Simulation summary

CrSiTe3 (R-3) / r2SCAN+rVV10 / calculated maximum bandgap in the neighbourhood of the Fermi energy 0.513 eV / calculated HOMO-LUMO gap 0.513 eV; vs observed: band gap = 0.4 eV (layered rhombohedral R-3, single crystal, 300 K, UV-visible absorption)
orthorhombic ordered Si<sub>1.5</sub>Ge<sub>0.5</sub>C (Imm2, #44) / RPBE+D3 (remark: doubtful: it includes the strain energy of another functional's geometry) / formation energy from the elements 0.13 eV/atom
cubic magnesia (MgO) (Fm-3m, #225), neutral F<sub>i</sub>, 32-atom cell / SCAN / total spin moment m<sub>s</sub> of the cell 1 μB / maximum spin magnetic moment on a single atom 0.626 μB
trigonal WAlN<sub>2</sub> (tungsten aluminum nitride) (P3m1, #156), (11-20) facet, 7.5 Å film / PBE / surface energy per unit area 1.26 J/m²
monoclinic B<sub>3</sub>AlP<sub>2</sub>As<sub>2</sub> (Cm, #8), (010) facet, 5.1 Å film / LDA / E<sub>vac</sub> − E<sub>F</sub> 5.34 eV
orthorhombic PtPdSi<sub>2</sub> (platinum palladium silicide) (Pmc2<sub>1</sub>, #26), (010) facet, 18.2 Å film / MACE-MPA-0 (machine-learned potential) / surface energy per unit area 1.75 J/m²
rhombohedral ordered In<sub>0.5</sub>Al<sub>1.5</sub>O<sub>3</sub> (R3, #146) / LDA / formation energy from the elements -3.05 eV/atom
alpha-titanium, (0001) facet, 11.3 Å film / PBE / E<sub>vac</sub> − E<sub>F</sub> 4.52 eV; vs observed: work function = 4.45 eV (hcp, (0001) face)
monoclinic GaInNSb (Cm, #8) / rVV10 (remark: doubtful) / density of states within about 0.2 eV of the Fermi energy 0.255 states/eV per atom
hexagonal ScAgGe (scandium silver germanide) (P-62m, #189), (10-10) facet, 3.9 Å film / r2SCAN / E<sub>vac</sub> − E<sub>F</sub> 4.12 eV
monoclinic InGa<sub>5</sub>N<sub>6</sub> (indium gallium nitride) (Cm, #8) / PET-MAD-S 1.6 (machine-learned potential) / arithmetic mean of the Voigt and Reuss shear moduli 96.88 GPa / Hill Young's modulus E<sub>H</sub> 246.4 GPa
orthorhombic Sc<sub>2</sub>GaN<sub>3</sub> (scandium gallium nitride) (Cmc2<sub>1</sub>, #36) / PBEsol / formation energy from the elements -1.37 eV/atom
monoclinic ordered Mg<sub>0.8</sub>Zn<sub>0.2</sub>O (C2/m, #12), (100) facet, 12.9 Å film / SCAN / ionization potential 4.41 eV
trigonal Ga<sub>2</sub>AlP<sub>3</sub> (gallium aluminum phosphide) (P3m1, #156), neutral Ga<sub>i</sub>, 36-atom cell / revPBE (remark: doubtful) / total spin moment m<sub>s</sub> of the cell 0.078 μB / maximum spin magnetic moment on a single atom 0.003 μB
rhombohedral carbon (C) (R-3, #148), (10-11) facet, 10.3 Å film, hydrogen-capped / PBEsol / electron affinity χ 0.98 eV
fct PtCo, (110) facet, 7.5 Å film / PBE / total magnetic moment per atom 1.17 μ_B/atom
monoclinic intermetallic Cu<sub>5</sub>Zn<sub>2</sub> (C2/m, #12) / PBEsol / formation energy from the elements -0.05 eV/atom
cubic K<sub>4</sub>SnTe<sub>4</sub> (potassium tin telluride) (P-43m, #215), neutral V<sub>Sn</sub>, 36-atom cell / PBE / calculated maximum bandgap in the neighbourhood of the Fermi energy 0.907 eV / calculated HOMO-LUMO gap 0.000 eV
LaBiAl2O6 (P4/mmm) / r2SCAN / calculated density 7.711 g/cm³ / average nearest-neighbor distance 2.041 Å / mean nearest-neighbour (NN) distance of lanthanum for a coordination number of 12 2.666 Å / mean nearest-neighbour (NN) distance of bismuth for a coordination number of 12 2.666 Å
InGaAl4P6 (C222) / r2SCAN (remark: doubtful: it includes the strain energy of another functional's geometry) / formation energy from the elements -0.64 eV/atom
rhombohedral indium monotelluride (InTe) (R3m, #160), isolated sheet, 3 layers / r2SCAN+D3(BJ) (remark: doubtful) / ionization potential 5.16 eV
rhombohedral strontium nitride chloride (Sr<sub>2</sub>NCl) (R-3m, #166), In<sub>Sr</sub>, 1 in 14 / PET-OMat-S (machine-learned potential) / ΔE<sub>sub</sub> 1.90 eV
monoclinic Zn<sub>4</sub>Mg<sub>2</sub>S<sub>3</sub>Te<sub>3</sub> (Cm, #8) / vdW-DF-C09 / formation energy from the elements -0.76 eV/atom
AlBP<sub>2</sub>, isolated sheet / r2SCAN (remark: doubtful: it includes the strain energy of another functional's geometry) / mixing enthalpy ΔH<sub>mix</sub> with respect to BP and AlP in the same 2D structure 219.4 meV atom⁻¹